Q: What does PBE+D3(BJ) give for CaMgCl4 (space group C2/m, No. 12) (under uniaxial strain of +2% in the [010] direction, other dimensions fixed)?
A: The strain energy per atom is 1.677 meV/atom and the σ (uniaxial, tension positive) is 1.060 GPa.

Task: estimate the DFT-PBE result for NaCuHfN2 (space group P-4m2, No. 115) (remark: doubtful: the gap is so narrow that the bands may be inverted).
Answer: hole effective mass (harmonic mean over directions) 1.527 m0

Task: estimate the DFT-PBE result for LaYSc2O6 (space group Pm, No. 6) (at 4.5 GPa).
Answer: hole effective mass (harmonic mean over directions) 2.447 m0

Task: estimate the DFT-PBE result for Ru2Cu5Al5 (space group R3, No. 146) (biaxially strained by +2% in the (0001) plane, cell otherwise fixed).
Answer: DOS within ~0.4 eV of EF 0.452 states/eV per atom, strain energy per atom 9.186 meV/atom and ⟨σ∥⟩ (tension positive) 5.238 GPa

Q: What does HSE06@PBE give for MoSeTe (space group P63mc, No. 186)?
A: The calculated direct band gap is 1.769 eV.

In the lab, unstrained BiVO4 (Pbcn) shows a volume of 13.44 Å³/atom (diffraction).
Q: What does SevenNet-l3i5 (machine-learned potential) give for tetragonal scheelite bismuth vanadium tetraoxide (space group I41/a, No. 88) (uniaxially strained by +0.75% along [110])?
A: The mean atomic volume is 13.2 Å³/atom.

Q: What does HSE03 give for CsCdF3 (caesium cadmium fluoride) (space group Pm-3m, No. 221) (cell parameters taken from CsMgF3)?
A: The calculated direct band gap is 7.722 eV.

Task: estimate the optB88-vdW result for WS3 (tungsten(VI) sulfide) (space group Pm-3m, No. 221).
Answer: DOS within ~0.2 eV of EF 0.655 states/eV per atom and Fermi velocity averaged over the Fermi surface 5.091 10⁵ m/s